Calculated properties

crystal; symmetry; system; method; remark; result; measured
Mo3Se5Te; Cm; 2D form, 2 layers; HSE06@PBE; -; calculated Eg 1.62 eV; -
Ca3Ag3P2As; P-62m; (10-10) surface, 18.1 Å film; HSE; doubtful: the step to a band edge, which was taken from another method's bands, may not hold here; electron work function 2.60 eV; -
rubidium lanthanum sulfide RbLaS2; R-3m; neutral La on the Rb site (LaRb), under -2% of biaxial strain in the (0001) plane, 28-atom cell; rSCAN; -; "calculated widest band gap in the vicinity of the Fermi level 2.454 eV; calculated HOMO-LUMO energy gap ΔEHL 0.000 eV"; RbLaS2 (R-3m): band gap 3.84 eV (doped, band edge in photoluminescence excitation)
rock salt InP; Fm-3m; neutral In on the P site (InP), 32-atom cell; PBE+D3(BJ); -; average DOS within approximately ±0.4 eV of the Fermi level 0.372 states/eV per atom; -
NiAs-type SnCu; -; -; GGA-PBE; -; average DOS within approximately ±0.4 eV of the Fermi level 0.363 states/eV per atom; -
ordered W0.5Mo0.5S0.5Te1.5; P3m1; -; PBE0; -; "calculated widest band gap in the vicinity of the Fermi level 1.379 eV; calculated HOMO-LUMO energy gap ΔEHL 1.379 eV"; -
wurtzite InSb; -; (11-20) face, 9.4 Å film; LDA; doubtful: it includes the strain energy of another functional's geometry; surface formation energy 0.47 J/m2; -
beryllium zinc oxide Be3ZnO4; Amm2; -; GGA-PBE; -; "directional harmonic mean hole mass ⟨1/mh*⟩⁻¹ 1.341 m_0; G_VRH 79.76 GPa; polycrystalline Young's modulus (Hill) 206.5 GPa"; -
CaIn2Si2; P4mm; Pb substituting for In (site 1 of 2), 25% Pb; GGA-PBE; -; average DOS within approximately ±0.4 eV of the Fermi level 0.204 states/eV per atom; -
intermetallic RuFe; Pm-3m; (110) face, 6.3 Å film; GGA-PBE; -; "average distance from each atom to its closest neighbor 2.518 Å; vertical distance between the film's topmost and bottommost nuclei 4.353 Å; minimum interatomic distance 2.467 Å"; -
Zr; Fm-3m; (001) face, 11.3 Å film; LDA; -; electron work function 4.07 eV; Zr (P63/mmc): work function 4.05 eV (thermionic)
Bi4TeSe; P-3m1; Br substituting for Te, 25% Br; GGA-PBEsol; doubtful; average DOS within approximately ±0.4 eV of the Fermi level 0.416 states/eV per atom; -
ordered Hf0.5Zr0.5GeO4; C222; -; GGA-PBE; -; E_f -2.42 eV per atom; -
gallium aluminum arsenide GaAl2As3; Imm2; (100) face, 8.0 Å film; PW91; -; ionization potential (IP) 5.17 eV; -
intermetallic Ru2Pt; Immm; (001) face, 4.1 Å film; GGA-PBEsol; -; "average distance from each atom to its closest neighbor 2.523 Å; vertical distance between the film's topmost and bottommost nuclei 2.469 Å; minimum interatomic distance 2.469 Å"; -
CsCl-type YRh; -; -; GGA-PBEsol; -; average DOS within approximately ±0.2 eV of the Fermi level 0.521 states/eV per atom; -